First-principles data

Compound & Symmetry & System & Functional & Result & lab value \\
\hline
Li8HfO6 & R-3 & +1% uniaxial strain along [0001] & PBE & a-axis lattice constant 5.479 Å; unit-cell parameter c 15.64 Å; ρ 4.043 g/cm3; mean NN distance 1.943 Å; distance from lithium to the closest atom in its first coordination shell 1.896 Å; longest center-to-vertex distance in the Li coordination polyhedron 2.141 Å & - \\
Si5C3Ge2 & R3m & +3% biaxial strain in the (0001) plane & PBE & a-axis lattice constant 3.385 Å; unit-cell parameter c 43.57 Å; ρ 3.706 g/cm3; mean NN distance 2.007 Å; distance from carbon to the closest atom in its first coordination shell 1.899 Å; longest center-to-vertex distance in the C coordination polyhedron 2.033 Å & - \\
zirconium molybdenum nitride ZrMoN2 & P-3m1 & uniaxial [0001] strain of +2% & PBEsol & a-axis lattice constant 2.922 Å; unit-cell parameter c 5.927 Å; ρ 8.152 g/cm3; mean NN distance 2.216 Å; distance from zirconium to the closest atom in its first coordination shell 2.308 Å; longest center-to-vertex distance in the Zr coordination polyhedron 2.308 Å & - \\
lithium germanide Li9Ge4 & P63/mmc & uniaxial [0001] strain of -2.4% & PBE & a-axis lattice constant 4.472 Å; unit-cell parameter c 23.22 Å; ρ 2.915 g/cm3; mean NN distance 2.559 Å; distance from germanium to the closest atom in its first coordination shell 2.390 Å; longest center-to-vertex distance in the Ge coordination polyhedron 3.126 Å & unstrained Li9Ge4 (Cmcm): density = 2.62 g/cm³ (directly measured, not X-ray density) \\
tantalum titanium vanadium carbide Ta2TiVC4 & Pmmm & - & PBEsol & a-axis lattice constant 3.075 Å; b-axis lattice constant 4.344 Å; unit-cell parameter c 6.154 Å; ρ 10.28 g/cm3; mean NN distance 2.165 Å; distance from carbon to the closest atom in its first coordination shell 2.162 Å & - \\
MoO9Se2 & Cmmm & - & PBEsol & a-axis lattice constant 6.906 Å; b-axis lattice constant 12.34 Å; unit-cell parameter c 3.689 Å; ρ 4.204 g/cm3; mean NN distance 1.817 Å; distance from selenium to the closest atom in its first coordination shell 1.791 Å & - \\
indium manganese tin telluride In2MnSnTe4 & I-42m & (001) plane strained biaxially by -0.8% & PBEsol & a-axis lattice constant 8.208 Å; unit-cell parameter c 6.853 Å; ρ 6.572 g/cm3; mean NN distance 2.897 Å; distance from manganese to the closest atom in its first coordination shell 2.710 Å; longest center-to-vertex distance in the Mn coordination polyhedron 2.710 Å & - \\
GeN8Si2Sn3 & Pm & - & PBE & a-axis lattice constant 8.218 Å; b-axis lattice constant 3.201 Å; unit-cell parameter c 8.343 Å; ρ 5.123 g/cm3; mean NN distance 1.855 Å; ∠(a, c) of the conventional cell 118.1 ° & - \\
CdGeO3 (cadmium metagermanate) & R-3c & (0001) plane strained biaxially by -1% & PBEsol & a-axis lattice constant 5.226 Å; unit-cell parameter c 13.02 Å; ρ 7.538 g/cm3; mean NN distance 1.962 Å; distance from oxygen to the closest atom in its first coordination shell 1.910 Å; longest center-to-vertex distance in the O coordination polyhedron 1.910 Å & unstrained CdGeO3 (diopside type, C2/c): density = 5.7 g/cm³ (direct density measurement) \\
lithium manganese germanide Li3MnGe4 & P-1 & - & PBE & a-axis lattice constant 5.189 Å; b-axis lattice constant 7.022 Å; unit-cell parameter c 8.152 Å & - \\
Al3AsNP & P3m1 & (0001) plane strained biaxially by -1% & PBEsol & a-axis lattice constant 3.624 Å; unit-cell parameter c 9.178 Å; ρ 3.195 g/cm3; mean NN distance 2.145 Å; distance from arsenic to the closest atom in its first coordination shell 2.359 Å; longest center-to-vertex distance in the As coordination polyhedron 2.436 Å & - \\
BaV2P4O14 & P-1 & - & PBE+U & a-axis lattice constant 6.254 Å; b-axis lattice constant 6.383 Å; unit-cell parameter c 8.055 Å & a = 6.269, b = 7.864, c = 6.159 Å (on the paper's own axes) \\
LiIr & P-6m2 & - & PBEsol & a-axis lattice constant 2.638 Å; unit-cell parameter c 4.363 Å; ρ 12.58 g/cm3; mean NN distance 2.638 Å & a = 2.65, c = 4.399 Å (hexagonal, isostructural to LiRh (P-6m2), powder XRD) \\
calcium zinc phosphide CaZn2P2 & P-3m1 & (0001) plane strained biaxially by +1% & PBEsol & a-axis lattice constant 4.026 Å; unit-cell parameter c 6.695 Å; ρ 4.112 g/cm3; mean NN distance 2.524 Å; distance from calcium to the closest atom in its first coordination shell 2.910 Å; longest center-to-vertex distance in the Ca coordination polyhedron 2.910 Å & unstrained CaZn2P2 (trigonal P-3m1 Zintl phase): a = 4.038, c = 6.836 Å (powder X-ray diffraction refinement) \\
Bi3SbTe6 & Pm & - & r2SCAN+D3(BJ) & a-axis lattice constant 7.565 Å; b-axis lattice constant 4.363 Å; unit-cell parameter c 10.74 Å; ρ 7.293 g/cm3; mean NN distance 3.059 Å; ∠(a, c) of the conventional cell 103.5 ° & - \\
holmium cobalt silicide Ho3Co2Si7 & Amm2 & - & PBE & a-axis lattice constant 4.048 Å; b-axis lattice constant 3.983 Å; unit-cell parameter c 24.46 Å & - \\
ordered In0.75Ga0.25P & P3m1 & uniaxial [1-100] strain of +1% & r2SCAN & a-axis lattice constant 4.113 Å; unit-cell parameter c 26.91 Å; ρ 4.563 g/cm3; mean NN distance 2.488 Å; distance from phosphorus to the closest atom in its first coordination shell 2.371 Å; longest center-to-vertex distance in the P coordination polyhedron 2.567 Å & - \\
B6P (boron subphosphide) & R-3m & - & PBE & a-axis lattice constant 5.991 Å; unit-cell parameter c 11.85 Å; ρ 2.593 g/cm3; mean NN distance 1.768 Å; distance from boron to the closest atom in its first coordination shell 1.739 Å; longest center-to-vertex distance in the B coordination polyhedron 1.917 Å & a = 5.984, c = 11.85 Å (rhombohedral, hexagonal axes), density = 2.599 g/cm³ (boron carbide type, 300 K, pycnometric) \\
Ba2ISb & P4/mmm & (001) plane strained biaxially by +2.4% & PBE & a-axis lattice constant 5.195 Å; unit-cell parameter c 6.990 Å; ρ 4.606 g/cm3; mean NN distance 3.495 Å; distance from barium to the closest atom in its first coordination shell 3.495 Å; longest center-to-vertex distance in the Ba coordination polyhedron 3.674 Å & - \\
trigonal barium silicide & - & at 4 GPa & PBEsol & a-axis lattice constant 3.989 Å; unit-cell parameter c 5.038 Å; ρ 4.629 g/cm3; mean NN distance 2.649 Å; distance from barium to the closest atom in its first coordination shell 3.226 Å; longest center-to-vertex distance in the Ba coordination polyhedron 3.226 Å & BaSi2 (P-3m1) at ambient pressure: a = 4.047, c = 5.33 Å (experimental value quoted from Evers); BaSi2 (high-pressure form, EuGe2 type, P-3m1): density = 4.26 g/cm³ \\
strontium nickel vanadium oxide Sr4NiV2O10 & I4/mmm & - & PBE+U & a-axis lattice constant 3.886 Å; unit-cell parameter c 28.62 Å & - \\
intermetallic TmPrFe10 & Pmmm & - & PBE & a-axis lattice constant 3.944 Å; b-axis lattice constant 5.047 Å; unit-cell parameter c 8.719 Å & - \\
CdSeTe5Zn5 & P3m1 & (11-20) plane strained biaxially by +0.8% & PBEsol & a-axis lattice constant 4.292 Å; unit-cell parameter c 21.37 Å; ρ 5.673 g/cm3; mean NN distance 2.606 Å; distance from cadmium to the closest atom in its first coordination shell 2.751 Å; longest center-to-vertex distance in the Cd coordination polyhedron 2.797 Å & - \\
NiHgSn4 & P4/mmm & at 6 GPa & PBE & a-axis lattice constant 4.490 Å; unit-cell parameter c 6.904 Å; ρ 8.758 g/cm3; mean NN distance 2.751 Å; average distance from the Sn site to its 9 nearest neighbors 3.008 Å & - \\
Ni7Ge2Si2 & P3m1 & at 8 GPa & PBEsol & a-axis lattice constant 3.842 Å; unit-cell parameter c 9.632 Å; ρ 8.256 g/cm3; mean NN distance 2.278 Å; distance from germanium to the closest atom in its first coordination shell 2.219 Å; longest center-to-vertex distance in the Ge coordination polyhedron 2.645 Å & - \\
rhombohedral Bi2Se3 & R-3m & +0.8% biaxial strain in the (0001) plane & PBE+D3(BJ) & a-axis lattice constant 4.178 Å; unit-cell parameter c 28.17 Å; ρ 7.660 g/cm3; mean NN distance 2.912 Å; distance from selenium to the closest atom in its first coordination shell 2.871 Å; longest center-to-vertex distance in the Se coordination polyhedron 3.075 Å & unstrained Bi2Se3 (Bi2Te3 type, R-3m): a = 4.15, c = 28.65 Å; unstrained Bi2Se3 (R-3m): density = 7500 kg/m³ \\
intermetallic RuAl2 & I4/mmm & - & PBE & a-axis lattice constant 3.154 Å; unit-cell parameter c 8.475 Å; ρ 6.106 g/cm3; mean NN distance 2.609 Å; distance from ruthenium to the closest atom in its first coordination shell 2.609 Å; longest center-to-vertex distance in the Ru coordination polyhedron 3.154 Å & RuAl2 (Fddd): density = 6.206 g/cm³ (X-ray) \\
ClCs2PTi & P-6m2 & - & r2SCAN & a-axis lattice constant 4.297 Å; unit-cell parameter c 11.65 Å; ρ 3.389 g/cm3; mean NN distance 3.027 Å & - \\
intermetallic MoFeNi2 & Pmmm & (001) plane strained biaxially by +3% & PBEsol & a-axis lattice constant 2.619 Å; b-axis lattice constant 3.782 Å; unit-cell parameter c 4.927 Å; ρ 9.159 g/cm3; mean NN distance 2.434 Å; distance from iron to the closest atom in its first coordination shell 2.463 Å & - \\
MoSSe & P-6m2 & at 3 GPa & PBE+D3(BJ) & a-axis lattice constant 3.180 Å; unit-cell parameter c 12.02 Å; ρ 6.528 g/cm3; mean NN distance 2.453 Å; distance from sulfur to the closest atom in its first coordination shell 2.402 Å; longest center-to-vertex distance in the S coordination polyhedron 2.402 Å & - \\
cobalt nickel silicide CoNi4Si10 & I4/mmm & (001) plane strained biaxially by -0.5% & PBE & a-axis lattice constant 3.816 Å; unit-cell parameter c 27.25 Å; ρ 4.809 g/cm3; mean NN distance 2.332 Å; distance from silicon to the closest atom in its first coordination shell 2.322 Å; longest center-to-vertex distance in the Si coordination polyhedron 2.743 Å & - \\
delta-TiH2 & Fm-3m & -2.4% uniaxial strain along [111] & r2SCAN & a-axis lattice constant 4.414 Å; ρ 3.856 g/cm3; mean NN distance 1.889 Å; distance from titanium to the closest atom in its first coordination shell 1.889 Å; longest center-to-vertex distance in the Ti coordination polyhedron 1.919 Å; average lateral strain 1.339 % & unstrained TiH2 (fcc, Fm-3m): a = 4.458 Å (X-ray diffraction), density = 3.75 g/cm³ \\